DFT results

When C₄HfMoSi₂ [P3m1] (-2% biaxial strain in the (0001) plane) is calculated with SevenNet-l3i5 (machine-learned potential), the lowest q = 0 optical phonon frequency ν_opt (minus sign if imaginary) is 51.44 cm^-1. In experiments on Ba2CaO6W (I4/m), the optical gap is 3.6 eV (at room temperature, from the onset of optical absorption). We ran HSEsol on Ba₂CaO₆W [Fm3̄m] and found that its computed smallest direct gap is 4.353 eV. When Cd₂Mg₅S₇ [R3m] is calculated with MACE-MPA-0+D3(BJ) (machine-learned potential) (remark: without LO-TO splitting), the ω_max(Γ) is 394 cm^-1. When Al₃As₄In₃Sb₂ [P3m1] (-3% biaxial strain in the (11-20) plane, other dimensions held) is calculated with DSH, the computed smallest direct gap is 1.238 eV. We ran N12 on Sn5SSe3Te [R3m] (remark: doubtful: it includes the strain energy of another functional's geometry) and found that its E_form is -0.4 eV atom⁻¹. We ran DFT (r2SCAN) on Ge₂N₄Si [Fd3̄m] and found that its volume per atom is 9 Å³ per atom. When Zr2AuZn [I4/mmm] is calculated with hybrid DFT (HSE06), the computed Eg is 0.0 eV. When La6P4SeS [C2/m] is calculated with SevenNet-0 (machine-learned potential), the bulk modulus B is 71 GPa.